According to DFT-PBEsol, CaAgBi (F4̄3m, No. 216) (remark: without LO-TO splitting) has a highest zone-center phonon frequency of 170 cm-1.

According to DFT-PBEsol, low cristobalite (SiO₂) (remark: without LO-TO splitting) has a highest zone-center phonon frequency of 1184 cm-1. Measurements on it find a highest zone-centre phonon of 1196 cm⁻¹ (powder, infrared spectroscopy).

At the PET-OMat-S+D3(BJ) (machine-learned potential) level, Nb2AsP (Pc) (+3.6% shear strain between [100] and [010]) (remark: without LO-TO splitting) shows a highest zone-center phonon frequency of 377 cm-1.

At the DFT-r2SCAN level, 8H-ZnS (pressure: 12 GPa) (remark: without LO-TO splitting) shows a highest zone-center phonon frequency of 398 cm-1. In experiments on ZnS (F-43m) at ambient pressure, the highest zone-centre phonon is 278 cm⁻¹ (at 16 K, by Raman scattering).